DFT results

W2Mo2Se3Te5 (space group Pm), -1.5% biaxial strain in the (001) plane by r2SCAN+rVV10 => theoretical band gap Eg 0.00 eV
Co1 Ga1 Ni1 Ti1 (space group No. 99) by r²SCAN => theoretical band gap Eg 0.00 eV
O6 Pb1 Sr1 Ti2 (space group No. 123) by revPBE => theoretical band gap Eg 1.61 eV [expt.: Pb0.5Sr0.5TiO3 (alloy): optical gap 3.55 eV (film)]
Ge1 Pd6 Si2 (space group No. 174) by PBE+SOC => theoretical band gap Eg 0.00 eV
Ag1 Ge1 Hf1 (space group No. 189), pressurized to 2 GPa by GGA-PBEsol => theoretical band gap Eg 0.00 eV
Hf1 O8 Si2 Ti1 (space group No. 119), fixed HfZrSi2O8 cell by GGA-PBE => theoretical band gap Eg 2.25 eV
Al1 Ga5 N6 (space group No. 156), under biaxial strain of -1.5% in the (0001) plane, other dimensions fixed by HSE06@PBE => theoretical band gap Eg 3.64 eV
Ba1 O9 Sr2 Ti3 (space group No. 164), (11-20) in-plane biaxial strain of -1% by HSE06 => theoretical band gap Eg 3.31 eV
O8 Ta2 Ti1 V1 (space group No. 44) by GGA-PBE => theoretical band gap Eg 0.00 eV
Hf2 La1 Na1 O6 (space group No. 25) by r²SCAN => theoretical band gap Eg 4.30 eV
O6 Pb2 Sn1 Ti1 (space group No. 225) by r2SCAN0 => theoretical band gap Eg 5.32 eV
4H-SiC (space group No. 186), uniaxial [0001] strain of -0.8% by HSE06 => theoretical band gap Eg 3.31 eV [expt.: unstrained SiC (4H, P63mc): band gap 3.23 eV (indirect)]
h-ScN by HSE03 => theoretical band gap Eg 1.30 eV [expt.: ScN (Fm-3m): band gap 0.9 eV]
GaAlPSb (space group P3m1) by GW (G0W0 from PBE) => theoretical band gap Eg 0.77 eV
NbAg (space group P4/nmm), +1% biaxial strain in the (001) plane by GGA-PBEsol => theoretical band gap Eg 0.00 eV
I2 Li4 O1, two-dimensional crystal, biaxial strain ε∥ = +2.25% by HSE06 => theoretical band gap Eg 5.32 eV
2H-SnS2 (space group No. 164), uniaxial [1-100] strain of +2% by HSE06 => theoretical band gap Eg 1.78 eV [expt.: unstrained SnS2 (P-3m1): band gap 2.28 eV (single crystal, 300 K, indirect, XPS and IPES)]
RuSbS (space group P21/c), +0.75% uniaxial strain along [010] by HSE06@PBE => theoretical band gap Eg 1.59 eV
N3 P2 Sc5 (space group No. 166) by GGA-PBE => theoretical band gap Eg 0.00 eV
O6 Pb2 Ti1 Zr1 (space group No. 25), (001) in-plane biaxial strain of -1.6% by GGA-PBEsol => theoretical band gap Eg 2.25 eV
WSSe, sheet, -1% biaxial strain in its plane by HSE03 => theoretical band gap Eg 2.19 eV
Al6 Ga1 P7 (space group No. 8), (010) in-plane biaxial strain of -3% by PBE0 => theoretical band gap Eg 2.44 eV
Cd7 Pt3 (space group No. 229) by r²SCAN => theoretical band gap Eg 0.00 eV
PbSnO3 (space group Pnma) by GGA-PBEsol => theoretical band gap Eg 1.54 eV [expt.: PbSnO3 (Fd-3m): band gap 2.8 eV (powder, UV-vis diffuse reflectance)]
Ga5 In1 N6 (space group No. 156), (0001) in-plane biaxial strain of -0.5% by r²SCAN => theoretical band gap Eg 1.17 eV
Ge1 O8 Sc4 (space group No. 12) by revPBE => theoretical band gap Eg 3.28 eV
wurtzite AlSb (space group No. 186) by r²SCAN => theoretical band gap Eg 1.38 eV [expt.: AlSb (cubic, F-43m): band gap 1.62 eV (298 K)]
Mo2 S1 Se3 Te4 W2, two-dimensional crystal, biaxial strain ε∥ = +1.5% by HSE06@PBE => theoretical band gap Eg 1.53 eV
In1 S1 (space group No. 140), uniaxial [110] strain of +2.25% by GGA-PBEsol => theoretical band gap Eg 0.00 eV [expt.: unstrained In1 S1 (Pnnm): band gap 1.9 eV (single crystal, 300 K, optical measurements)]
Zr3Si3N8 (space group P-6) by HSE06@PBE => theoretical band gap Eg 3.32 eV
O6 Sn1 Sr2 Ti1 (space group No. 87), uniaxial ε_[001] = +3%, ε⊥ = 0 by GGA-PBE => theoretical band gap Eg 2.60 eV
Pt1 Si1 Zr1 (space group No. 62) by rVV10 => theoretical band gap Eg 0.00 eV